Calculated properties

crystal & space group & method & remark & V/N [Å³ per atom] & observed \\
\hline
Cd4TeS3 & P-43m & Stillinger-Weber (force field) & - & 27.0 & - \\
Al4As3P & P-43m & r²SCAN & - & 22.2 & - \\
rock-salt ErP & - & r²SCAN & not the ground state & 22.0 & - \\
MgSiN2 & P3m1 & r²SCAN & - & 10.8 & - \\
BiSbV2O8 & P422 & r²SCAN & - & 12.2 & - \\
Hg3ZnS2Te2 & Cm & PET-OMAD-S (machine-learned potential) & - & 27.9 & - \\
TaAsO5 & Pnma & GGA-PBE & - & 16.3 & - \\
CdZnSeTe & P3m1 & GGA-PBEsol & - & 28.1 & - \\
YPtGa3 & I-4m2 & GGA-PBEsol & - & 17.8 & - \\
Al4SbAs3 & P-43m & GFN1-xTB (tight binding) & - & 22.6 & - \\
In3GaSe6 & R3 & LDA & - & 23.9 & - \\
HgZnTe2 & R3m & Stillinger-Weber (force field) & - & 30.9 & - \\
tetragonal BaTiO3 & P4mm & GGA-PBE & - & 13.5 & volume 12.85 Å³/atom (diffraction) \\
B2 CoFe & Pm-3m & GGA-PBE & - & 11.5 & volume 11.66 Å³/atom (diffraction) \\
In2Ga2PAs3 & Pmm2 & PET-OMat-S (machine-learned potential) & - & 25.9 & - \\
B2 WMo & Pm-3m & rev-vdW-DF2 & - & 15.7 & - \\
KNaTaNbO6 & Pmmm & MACE-MPA-0 (machine-learned potential) & - & 13.0 & - \\
Cs2MgCdBr6 & P-3m1 & r²SCAN & - & 34.2 & - \\
trigonal Se & P3121 & PET-OMAD-S+D3(BJ) (machine-learned potential) & doubtful: it relaxed to a cell whose proportions differ from the given one's by over 8% & 22.4 & volume 26.10 Å³/atom (diffraction) \\
Y3Sb2As & Immm & GGA-PBE & - & 28.1 & - \\
GaP & - & GGA-PBEsol & - & 20.1 & volume 20.24 Å³/atom (diffraction) \\
Si2CO2 & I-4m2 & MACE-MPA-0+D3(BJ) (machine-learned potential) & doubtful: it relaxed to a cell whose proportions differ from the given one's by over 8% & 11.8 & - \\
Y2AlGaO6 & R3 & GGA-PBEsol & - & 10.6 & - \\
Ga2Al2Sb3As & P3m1 & PET-MAD-S 1.6 (machine-learned potential) & - & 27.5 & - \\